DFT results

| Formula | Space group | Case | Theory | Remark | Result | observed |
|---|---|---|---|---|---|---|
| SiC | P-6m2 | - | LDA | - | shear modulus (Hill average) 170.1 GPa; Young's modulus (Hill average) 400.6 GPa; elastic constant C11 499.7 GPa; elastic constant C12 88.97 GPa; elastic constant C13 31.71 GPa | SiC (phase not stated): shear modulus 192 GPa, Young's modulus 410 GPa (ceramic, 293 K) |
| BeZn₂Se₃ | Immm, orthorhombic | - | MACE-MPA-0 (machine-learned potential) | - | shear modulus (Hill average) 42.39 GPa; Young's modulus (Hill average) 107.0 GPa | - |
| Zr2AlBiTe2 | P-4m2 | - | MACE-MPA-0 (machine-learned potential) | - | shear modulus (Hill average) 50.05 GPa; Young's modulus (Hill average) 124.0 GPa; elastic constant C11 123.8 GPa; elastic constant C12 69.93 GPa; elastic constant C13 46.77 GPa; elastic constant C33 139.4 GPa | - |
| YInN2 | P4/mmm | on the lattice of YScN2 | PET-OMat-S (machine-learned potential) | - | shear modulus (Hill average) 111.8 GPa; Young's modulus (Hill average) 279.6 GPa; elastic constant C11 344.9 GPa; elastic constant C12 107.8 GPa; elastic constant C13 107.0 GPa; elastic constant C33 346.4 GPa | - |
| ordered Sn₀.₅Si₀.₅O₂ | C2/m, monoclinic | - | SevenNet-l3i5 (machine-learned potential) | - | shear modulus (Hill average) 102.4 GPa; Young's modulus (Hill average) 259.1 GPa; highest zone-centre vibration of the computed cell 848.5 cm⁻¹; energy relative to the Pmn21 order -3.477 meV/atom | - |
| ordered Ga₀.₇₅Al₀.₂₅As₀.₂₅Sb₀.₇₅ | R3m, rhombohedral | - | PET-MAD-S 1.6+D3(BJ) (machine-learned potential) | - | shear modulus (Hill average) 32.59 GPa; Young's modulus (Hill average) 82.10 GPa; elastic constant C11 105.7 GPa; elastic constant C12 36.17 GPa; elastic constant C13 27.78 GPa; elastic constant C33 117.1 GPa | - |
| HfVNi₂ | P4/mmm, tetragonal | - | SevenNet-l3i5 (machine-learned potential) | - | shear modulus (Hill average) 25.69 GPa; Young's modulus (Hill average) 73.63 GPa; elastic constant C11 189.3 GPa; elastic constant C12 162.5 GPa; elastic constant C13 191.7 GPa; elastic constant C33 275.0 GPa | - |
| Ba₂SbNbO₆ | P4/mmm, tetragonal | - | MACE-MPA-0 (machine-learned potential) | - | shear modulus (Hill average) 55.33 GPa; Young's modulus (Hill average) 141.2 GPa; elastic constant C11 215.6 GPa; elastic constant C12 61.22 GPa; elastic constant C13 56.97 GPa; elastic constant C33 170.6 GPa | - |
| Cd3S2Te | I-4m2 | - | PBE | - | shear modulus (Hill average) 15.41 GPa; Young's modulus (Hill average) 41.58 GPa; elastic constant C11 73.49 GPa; elastic constant C12 26.56 GPa; elastic constant C13 39.58 GPa | - |
| SiGe | Imm2 | - | LDA | - | shear modulus (Hill average) 61.60 GPa; Young's modulus (Hill average) 149.0 GPa | - |
| La₂PbZrO₆ | R-3, rhombohedral | - | SevenNet-l3i5 (machine-learned potential) | - | shear modulus (Hill average) 37.96 GPa; Young's modulus (Hill average) 99.42 GPa; elastic constant C11 175.4 GPa; elastic constant C12 96.80 GPa; elastic constant C13 41.81 GPa; elastic constant C33 113.3 GPa | - |
| Sr₂ZrNbO₆ | P4/mmm, tetragonal | - | SevenNet-l3i5 (machine-learned potential) | - | shear modulus (Hill average) 69.78 GPa; Young's modulus (Hill average) 182.0 GPa; elastic constant C11 311.7 GPa; elastic constant C12 79.17 GPa; elastic constant C13 76.51 GPa; elastic constant C33 304.7 GPa | - |
| NbW₂Mo | P2/m, monoclinic | - | SevenNet-0 (machine-learned potential) | - | shear modulus (Hill average) 41.63 GPa; Young's modulus (Hill average) 118.6 GPa; Poisson's ratio (Hill average) 0.425; longitudinal speed of sound in a polycrystal 4.777 km/s; transverse speed of sound in a polycrystal 1.728 km/s; elastic Debye temperature 229.2 K | - |
| Y4PSe3 | Pm-3m | on the lattice of Y4PTe3 | PBE | - | shear modulus (Hill average) 26.08 GPa; Young's modulus (Hill average) 63.57 GPa; elastic constant C11 84.97 GPa; elastic constant C12 14.01 GPa; elastic constant C44 21.19 GPa | - |
| simple cubic Bi | Pm-3m | - | PET-MAD-S 1.6 (machine-learned potential) | - | shear modulus (Hill average) 23.25 GPa; Young's modulus (Hill average) 59.81 GPa; elastic constant C11 119.5 GPa; elastic constant C12 10.27 GPa; elastic constant C44 12.00 GPa; Poisson's ratio (Hill average) 0.286 | Bi (R-3m): shear modulus 12.2 GPa (polycrystal, 298 K), Young's modulus 31.7 GPa (298 K); Bi (rhombohedral): Poisson's ratio 0.33 (polycrystal, derived from measured elastic moduli) |
| InGaNSb | Pmm2, orthorhombic | - | PET-OMat-S (machine-learned potential) | - | shear modulus (Hill average) 17.02 GPa; Young's modulus (Hill average) 46.69 GPa | - |
| Rb₂Cs₂PCl | R-3m, rhombohedral | - | PBE | - | shear modulus (Hill average) 4.32 GPa; Young's modulus (Hill average) 10.99 GPa; elastic constant C11 16.99 GPa; elastic constant C12 6.80 GPa; elastic constant C13 5.07 GPa; elastic constant C33 9.18 GPa | - |
| ScInAlN₃ | P3m1, trigonal | - | PBEsol | - | shear modulus (Hill average) 127.2 GPa; Young's modulus (Hill average) 318.2 GPa; elastic constant C11 405.0 GPa; elastic constant C12 134.3 GPa; elastic constant C13 99.81 GPa | - |
| BCT-zinc oxide | - | - | PBEsol | - | shear modulus (Hill average) 33.61 GPa; Young's modulus (Hill average) 93.03 GPa; elastic constant C11 154.4 GPa; elastic constant C12 105.5 GPa; elastic constant C13 121.7 GPa | ZnO (P63mc): Young's modulus 120 GPa (303 K); ZnO (hexagonal, P63mc): shear modulus 45 GPa (293 K, polycrystal average from single-crystal data) |
| YAl3O6 | R-3 | - | PBEsol | - | shear modulus (Hill average) 97.95 GPa; Young's modulus (Hill average) 246.4 GPa; elastic constant C11 360.1 GPa; elastic constant C12 97.98 GPa; elastic constant C13 73.71 GPa | - |
| Al5PAs3Sb | Cm | - | PET-MAD-S 1.6 (machine-learned potential) | - | shear modulus (Hill average) 38.44 GPa; Young's modulus (Hill average) 96.41 GPa; Poisson's ratio (Hill average) 0.254; Vickers hardness (empirical estimate) 5.805 GPa; longitudinal speed of sound in a polycrystal 5.688 km/s; transverse speed of sound in a polycrystal 3.267 km/s | - |
| FeCo2NiB4 | Pm | - | PET-OMat-S (machine-learned potential) | - | shear modulus (Hill average) 135.5 GPa; Young's modulus (Hill average) 349.7 GPa; Poisson's ratio (Hill average) 0.291; longitudinal speed of sound in a polycrystal 7.933 km/s; transverse speed of sound in a polycrystal 4.310 km/s; elastic Debye temperature 720.5 K | - |
| CrFePt2Cd2 | R3m | - | PET-OMat-S (machine-learned potential) | not the ground state | shear modulus (Hill average) 7.22 GPa; Young's modulus (Hill average) 21.11 GPa; elastic constant C11 122.2 GPa; elastic constant C12 97.15 GPa; elastic constant C13 96.69 GPa; elastic constant C33 89.62 GPa | - |
| fcc Ir | Fm-3m | - | MACE-MPA-0 (machine-learned potential) | - | shear modulus (Hill average) 227.7 GPa; Young's modulus (Hill average) 584.0 GPa; elastic constant C11 706.2 GPa; elastic constant C12 317.5 GPa; elastic constant C44 253.2 GPa; Poisson's ratio (Hill average) 0.282 | shear modulus 210 GPa (fcc), Young's modulus 530 GPa (fcc, approximate), C11 580 GPa (single crystal, 300 K), C12 242 GPa (fcc, 298 K), C44 270 GPa (0 K), Poisson's ratio 0.26 (fcc, 298 K, annealed) |